First-principles data

crystal	symmetry	case	functional	remark	result	experiment
NbN	Fm-3m	-	GGA-PBE	-	elastic constant C33 669 GPa; elastic constant C44 73.8 GPa; elastic constant C66 73.8 GPa	C44 = 117 GPa (295 K, neutron scattering)
In2Li2GeS6	Cc	-	revPBE+D3	-	lattice constant a 12.035 Å; lattice constant b 6.914 Å; lattice constant c 12.064 Å; cell angle β 110.90 degrees	a = 12.165, b = 7.084, c = 12.131 Å (single crystal, 296 K, single-crystal diffraction, on the paper's own axes)
NaB3O5	P21/c	-	PET-MAD (a learned potential that was trained on r2SCAN), at its own relaxed structure and not DFT's	-	formation energy -2.6 eV per atom	formation enthalpy = -2299.1 kJ/mol (monoclinic, 298 K)
LiZnN	F-43m	on the r2SCAN structure	G0W0 and the Wannier-Mott model, for the lowest exciton, which may be dark or indirect	with the binding by the Wannier–Mott model	calculated optical gap 1.97 eV	band gap = 1.91 eV (at an unstated temperature)
monoclinic ZrO2	-	-	LAK	-	formation energy -3.8 eV per atom	formation enthalpy = -258.1 kcal/mol (monoclinic)
anglesite (PbSO4)	Pnma	-	GGA-PBE	-	electronic permittivity 3.63	-
pyrite-type OsTe2	-	-	r2SCAN+rVV10	-	volume 22 Å³ per atom	volume = 21.81 Å³/atom (diffraction)
Bi4GeTe7	P-3m1	-	revPBE	it relaxed far from the starting structure	lattice constant a 4.439 Å; lattice constant c 31.521 Å	a = 4.351 Å (trigonal)
B4C	Cm	-	GGA-PBE	-	isotropic shear modulus 199 GPa; isotropic Young's modulus 466 GPa; isotropic Poisson's ratio 0.173	B4C (R-3m): shear modulus = 188 GPa (ceramic, hot-pressed, 99.6% dense, resonance frequency), Young's modulus = 457 GPa (polycrystal, 295 K, ultrasonic pulse-echo overlap), Poisson's ratio = 0.21 (298 K, approximate value)
MnSiO3	P2_1/c	-	GGA-PBE	-	calculated band gap 1.9 eV	-
Nd10OSe14	I4_1/acd	-	optB86b-vdW	-	formation energy -2.1 eV per atom	-
crednerite MnCuO2	-	-	optB88-vdW	-	volume 12 Å³ per atom	volume = 11.38 Å³/atom (diffraction)